Calculated properties

trigonal Cd6S2SeTe3 [P3m1], neutral Se on the Te site (site 1 of 3), supercell size: 36 atoms, reference: pure elements by DFT (LDA) -> defect formation enthalpy ΔH_f -0.43 eV
orthorhombic Sr3Mg3In8 [Immm], substitutional Y on the Sr site (17-fold site), x_Y = 11.1% by DFT-r2SCAN -> electronic DOS in a window of about ±0.4 eV centered on the Fermi energy 0.347 states/eV per atom
VSb2Se4 [C2/m], neutral Sb vacancy (site 1 of 2), 28-atom cell by HISS -> calculated energy separation between the highest filled and lowest empty states 0.672 eV, total spin moment m_s of the cell 9 μ_B, highest spin moment of any atom 2.669 μ_B
monoclinic Ca3Pt2Ga9 [C2/m], substitutional Ta on the Ca site (16-fold site), 1 out of 6 by DFT-r2SCAN -> a-axis lattice constant 13.00 angstrom, b-axis length 9.568 angstrom, c-axis lattice parameter 4.252 angstrom, ⟨d⟩ from the doped site to its 16 NNs 3.226 angstrom, relative change in volume per atom -5.000 %
tetragonal ScZr4N4 [I4/m] by DFT-r2SCAN -> formation enthalpy -1.80 eV per atom
monoclinic MoS2Cl3 [P2_1/c], neutral Mo on the Cl site (site 3 of 3), cell size N_atoms = 24 by CAM-B3LYP (remark: doubtful: the moment doesn't fit the electron count, so bands are partly filled on this k-mesh) -> calculated largest energy gap near the Fermi level 0.924 eV, calculated energy separation between the highest filled and lowest empty states 0.000 eV, total spin moment m_s of the cell 2 μ_B, highest spin moment of any atom 1.364 μ_B
monoclinic VSnPt2Se8 [C2/m] by DFT-HSE06 (remark: doubtful: it includes the strain energy of another functional's geometry) -> formation enthalpy -0.50 eV per atom
hexagonal Ta3CrSe8 [P-6m2], neutral Se vacancy (site 4 of 4), cell size N_atoms = 36 by rVV10 (remark: not the ground state) -> average outward displacement of the defect's nearest neighbors 0.449 angstrom, largest host-atom relaxation distance 1.645 angstrom
triclinic CuClI [P-1], (100) face, t_film = 12.0 Å by DFT-PBEsol -> workfunction 6.09 eV
monoclinic PbSnSSe [Cm], neutral S on the Sn site (site 1 of 2), cell size N_atoms = 36 by DFT-r2SCAN -> average outward displacement of the defect's nearest neighbors 0.209 angstrom, largest host-atom relaxation distance 0.586 angstrom
cubic PtIn2 [Fm-3m] by PET-OMat-S (machine-learned potential) -> mean atomic volume 22.5 Å³/atom; vs experiment: volume 21.48 Å³/atom (diffraction)
rhombohedral Ba3SrAs [R-3m], substitutional Rb on the Ba site, 1 out of 21 by vdW-DF-cx -> electronic DOS in a window of about ±0.4 eV centered on the Fermi energy 0.975 states/eV per atom
tetragonal Ag2InAlTe4 [I-4], substitutional Au on the Ag site (site 1 of 2), 1 out of 10 by DFT-r2SCAN -> a-axis lattice constant 6.439 angstrom, c-axis lattice parameter 12.47 angstrom, ⟨d⟩ from the doped site to its 4 NNs 2.751 angstrom, relative change in volume per atom -0.201 %
cubic V15Al [Pm-3m], neutral vanadium vacancy (site 2 of 4), 32-atom supercell, V-rich conditions by TM (remark: doubtful: it includes the strain energy of another functional's geometry) -> defect formation enthalpy ΔH_f 2.43 eV
monoclinic InGa5Sb6 [P2], substitutional Ti on the Ga site (site 2 of 3), 1 out of 10 by DFT-r2SCAN -> a-axis lattice constant 6.195 angstrom, b-axis length 6.287 angstrom, c-axis lattice parameter 9.787 angstrom, ⟨d⟩ from the doped site to its 4 NNs 2.719 angstrom, relative change in volume per atom 1.057 %
orthorhombic BaAg2Te2 [Pnma], (010) face, t_film = 6.9 Å by HISS -> E_vac − E_VBM 4.66 eV
cubic BeZn3Se4 [P-43m], substitutional Ga on the Zn site, 1 out of 12 by DD-r2SCANH -> calculated largest energy gap near the Fermi level 2.022 eV, calculated energy separation between the highest filled and lowest empty states 0.627 eV, total spin moment m_s of the cell 1 μ_B, highest spin moment of any atom 0.271 μ_B
tetragonal YCo2Si2 [I4/mmm], (100) face, t_film = 9.6 Å by DFT-PBEsol -> electronic DOS in a window of about ±0.2 eV centered on the Fermi energy 0.767 states/eV per atom
WC-type ZrSe [P-6m2], (11-20) surface, 15.9 Å film by DFT-HSE06 -> CBM depth below vacuum 3.17 eV
cubic VCo2Ga [Fm-3m] by DFT-PBEsol -> a-axis lattice constant 5.684 angstrom, ρ 8.629 g cm⁻³, mean distance to the closest neighbouring atom 2.461 angstrom, shortest interatomic distance d_min 2.461 angstrom; vs experiment: a = 5.779 Å (Heusler)
monoclinic CrPS4 [C2/m], sheet, thickness 1 layer by rev-vdW-DF2 -> E_vac − E_VBM 5.86 eV
hexagonal SrPt2Ge [P6_3/mmc], (10-10) face, t_film = 11.3 Å by r2SCAN+SOC -> calculated E_gap 0.00 eV
Rb2MgCl2Br2 [I4/mmm], (100) surface, 7.5 Å film by DFT-HSE06 -> specific surface energy 0.20 J m-2
trigonal Sn2NiF6 [P-3], (10-10) face, t_film = 5.1 Å by r2SCAN+rVV10 (remark: doubtful: it includes the strain energy of another functional's geometry) -> specific surface energy 0.29 J m-2
monoclinic PbCO2Cl [C2/m], (110) face, t_film = 8.3 Å by BLYP -> calculated direct band gap 3.495 eV
tetragonal InGaSn2 [P4/mmm], substitutional Tl on the In site, 1 out of 8 by DFT-PBEsol (remark: doubtful: the cells may differ in a second way, such as a distortion that only some of them made, so their differences needn't come from the stated change) -> ΔE_sub 0.50 eV
trigonal CaAu2AgZn2 [P-3m1], (11-20) face, t_film = 8.9 Å by r2SCAN+SOC -> workfunction 3.99 eV
monoclinic Ca2AgGaN [P2_1/m], (010) face, t_film = 7.2 Å by DFT-HSE06 -> workfunction 2.72 eV
monoclinic BaLaCuS3 [P2_1/m] by DFT-PBEsol -> calculated E_gap 0.76 eV
orthorhombic SrAgZn2In [Imm2] by BEEF-vdW (remark: doubtful: it includes the strain energy of another functional's geometry) -> formation enthalpy -0.22 eV per atom
Mg8LaZn4 [I4/mmm], Al substituting for Zn (site 1 of 2), 1 in 16 by OFR2 (remark: doubtful: it includes the strain energy of another functional's geometry) -> ΔE_sub -0.01 eV
Hf2TiS4Se2, neutral Se on the S site (next to 2 Hf and 1 Ti) in a sheet, cell size N_atoms = 27 by TPSS -> E_vac − E_VBM 5.82 eV